DFT results

We ran r²SCAN+D3(BJ) on C6H10O6 in C2 (at 2 GPa) (remark: doubtful) and found that its harmonic mean of the directional hole effective masses is 2.496 mₑ.
We ran PET-OMat-S (machine-learned potential) on TiRuRhTl in F-43m (with the lattice vectors of TiRuRhAl) and found that its Hill shear modulus is 112.2 GPa, its VRH Young's modulus is 303.5 GPa, its c11 is 446.7 GPa, its c12 is 291.0 GPa, its c44 is 143.3 GPa and its polycrystalline Poisson's ratio ν (Hill average) is 0.352.
We ran r²SCAN+rVV10 on Pb2HgO2Cl2 in C2/m (remark: doubtful: two programs disagree under rev-vdW-DF2) and found that its cell parameter along the c axis is 7.829 angstrom, its shortest center-to-vertex distance in the Hg coordination polyhedron is 2.053 angstrom and its distance from Hg to its farthest first-shell neighbor is 2.053 angstrom.
When Co2Pd3Fe in Pmm2 is calculated with PBEsol, the lattice parameter a is 2.659 angstrom, the cell length b is 3.585 angstrom, the cell parameter along the c axis is 8.135 angstrom, the volumetric mass density is 10.55 g/cm3, the nearest-neighbor distance averaged over all atoms is 2.540 angstrom and the shortest center-to-vertex distance in the Co coordination polyhedron is 2.503 angstrom.
When SbS2 in C2/m is calculated with r²SCAN+D3(BJ), the volume per atom is 23.1 Å³ per atom.
When SnPt3Te8 in P2/m is calculated with SCAN, the DOS near E_F (about ±0.4 eV) is 0.319 states/eV per atom.
When Al3B5N6As2 in Pmm2 is calculated with rev-vdW-DF2, the volume per atom is 12.9 Å³ per atom.
When CsTaF3 in P63/mmc is calculated with mBEEF (remark: doubtful: differences from other cells or methods may come from unequal k-meshes, smearings or other settings), the DOS near E_F (about ±0.2 eV) is 0.058 states/eV per atom.
We ran PET-MAD-S 1.6+D3(BJ) (machine-learned potential) on Te2SbAsCl2 in Cm (with the lattice vectors of Te2BiAsCl2) and found that its bulk modulus B is 14 GPa.
When Cu2SiSe4 in I-42m is calculated with HSE06, the DOS near E_F (about ±0.2 eV) is 0.621 states/eV per atom.
As measured, AuSn (P63/mmc) has a volume of 22.35 Å³/atom (diffraction). When AuSn in Cmmm is calculated with PBEsol, the volume per atom is 21.2 Å³ per atom.
We ran PBEsol on InTeO3H in P-1 and found that its threshold energy for strong absorption (10 per micrometer) is 3.057 eV, its spectral reflectance at 589 nm is 18.77 %, its n(589 nm) is 2.528, its extinction coefficient κ (λ = 589 nm) is 0.040, its n(193 nm) is 1.894 and its extinction coefficient κ (λ = 193 nm) is 1.406.
When Y5Mo2O12 in C2/m (uniaxially strained by +3% along [100]) is calculated with HSE06, the calculated band gap E_g is 1.33 eV.
When W3Ir2Ni in P4/mmm is calculated with PET-OMat-S (machine-learned potential), the ΔE_f is -0.15 eV atom⁻¹.
When GeBi2Sb2Te7 in P3m1 is calculated with LDA, the ΔE_f is -0.15 eV atom⁻¹.
When bismuth indate (BiInO3) in Pnma is calculated with WC (remark: doubtful: it includes the strain energy of another functional's geometry), the ΔE_f is -1.41 eV atom⁻¹.